Simulation summary

Co₃Cu (I4/mmm), +1.6% isotropic strain within the (110) plane by MEAM (force field) -> volume 11.6 Å³ per atom
VZn3 (Pm-3m) by GGA-PBE -> volume 14.0 Å³ per atom; vs observed: volume 14.24 Å³/atom (diffraction)
W₃Mo (R3̄m) by rSCAN -> volume 15.7 Å³ per atom
Ga₂InAlP₄ (P3m1), 40% unlike-species pairs, P3m1 ordering by PET-OMat-S (machine-learned potential) -> volume 22.2 Å³ per atom